Computed values

LiCoHf2F11 (C2/m); PBE+U; volume: 13.7 Å³/atom
BiSbGa2Te6 (No. 6), under uniaxial strain of -2.25% in the [010] direction; PBE+D3(BJ); volume: 28.9 Å³/atom
Ta3VN4O4 (No. 8); GGA-PBEsol; volume: 12.9 Å³/atom
WMoSSe3 (No. 156), under uniaxial strain of +1.6% in the [11-20] direction; PBE+D3(BJ); volume: 19.4 Å³/atom
B20 NiSi (P213), -1.2% biaxial strain in the (001) plane; GGA-PBEsol; volume: 11.1 Å³/atom; vs lab value: unstrained NiSi (Pnma): volume = 12.15 Å³/atom (diffraction)
Ruddlesden–Popper Li2SrTa2O7 (No. 139); GGA-PBEsol; volume: 11.8 Å³/atom; vs lab value: volume = 11.83 Å³/atom (diffraction)
Ni2InSb (No. 123); GGA-PBE; volume: 16.5 Å³/atom
PbCdS2 (No. 160); DFT-LDA; volume: 28.3 Å³/atom
InAlNAs (No. 160); MS2; volume: 17.2 Å³/atom
ReMoO6 (P4/mmm), -1% biaxial strain in the (001) plane; r2SCAN meta-GGA; volume: 13.1 Å³/atom
W2MoGe3Si3 (No. 8), under uniaxial strain of -1.5% in the [001] direction; GGA-PBEsol; volume: 14.0 Å³/atom
NbSnO4 (No. 166); SevenNet-l3i5 (machine-learned potential); volume: 11.5 Å³/atom